Computed values

optB88-vdW run on Sn4GeTe5 (#166) finished: lowest zone-center optical phonon frequency (negative if imaginary) = -79.96 cm^-1
DFT (PBEsol) run on Mg2Zn3O5 (#160) finished: CBM effective mass = 0.22 m_e
HSE06+D3(BJ) run on t-selenium, -2% biaxial strain parallel to (10-10) finished: calculated Eg^dir = 2.072 eV; vs observed: unstrained Se (P3221): smallest direct gap 1.95 eV (at an unstated temperature)
DFT (LDA) run on BeZn5SSe5 (#6), at 1 gigapascals finished: calculated Eg^dir = 1.446 eV
hybrid DFT (HSE06) run on Cr2Te3Se (P21) finished: atomic volume = 24.3 Å3/atom
DFT (r2SCAN) run on Hg2Cd3SSe4 (#44) finished: atomic volume = 28.4 Å3/atom
PET-OMAD-S (machine-learned potential) run on Cd5Se3Te2 (#12) finished: heat of formation = -0.38 eV atom⁻¹
DFT (r2SCAN) run on MgBi4O8 (#2), -1% biaxial strain parallel to (001) finished: atomic volume = 15.0 Å3/atom
r2SCAN+D3(BJ) run on ScAuTe3 (#36) finished: atomic volume = 27.5 Å3/atom
DFT (PBEsol) run on Sr4Au4AsP3 (#44) finished: average bond length from As to its 2 closest atoms = 2.490 Å
DFT (PBEsol) run on YAg2GaS4 (#82), at the lattice parameters of ScAg2GaS4 finished: calculated band-gap energy = 1.69 eV
PET-MAD-S 1.6+D3(BJ) (machine-learned potential) run on Mg2Cd2HgSeTe4 (#8), -1% biaxial strain parallel to (010) finished: atomic volume = 32.3 Å3/atom
DFT (r2SCAN) run on LuYTa2O8 (#3) finished: calculated band-gap energy = 4.61 eV
DFT (PBEsol) run on MoCrN (#129), at the lattice parameters of NbCrN finished: lowest zone-center optical phonon frequency (negative if imaginary) = 96.61 cm^-1
PET-OMAD-S (machine-learned potential) run on ReIr5 (#65), -1.5% biaxial strain parallel to (001) finished: strain-induced change in total energy = 14.28 meV atom⁻¹, mean in-plane stress σ∥ (positive = tensile) = -11.22 GPa
DFT (PBEsol) run on Cs4ZnSb2 (#166) (remark: without LO-TO splitting) finished: ω_max(Γ) = 276 cm^-1
MACE-MPA-0 (machine-learned potential) run on NaRuO3 (#11) finished: atomic volume = 12.6 Å3/atom
hybrid DFT (HSE06) run on PbMg3Se2Te2 (#38) finished: CBM effective mass = 0.66 m_e
hybrid DFT (HSE06) run on CuAl2SbSe2 (#119), at the lattice parameters of CuAl2AsSe2 finished: calculated Eg^dir = 1.296 eV
r2SCAN+rVV10 run on FeHCl6 (C2/m), at 2 GPa finished: maximum zone-centre vibrational frequency of the computational cell = 998.6 cm^-1
hybrid DFT (HSE06) run on Y2Ir2In (#71), +3% biaxial strain parallel to (100) finished: lowest zone-center optical phonon frequency (negative if imaginary) = 75.75 cm^-1
hybrid DFT (HSE06) run on TiAu3 (#221) finished: atomic volume = 17.6 Å3/atom
DFT (PBEsol) run on Ge2C3 (#119) (remark: without LO-TO splitting) finished: ω_max(Γ) = 957 cm^-1
hybrid DFT (HSE06) run on EuAs2O4I (#123) (remark: without LO-TO splitting) finished: ω_max(Γ) = 558 cm^-1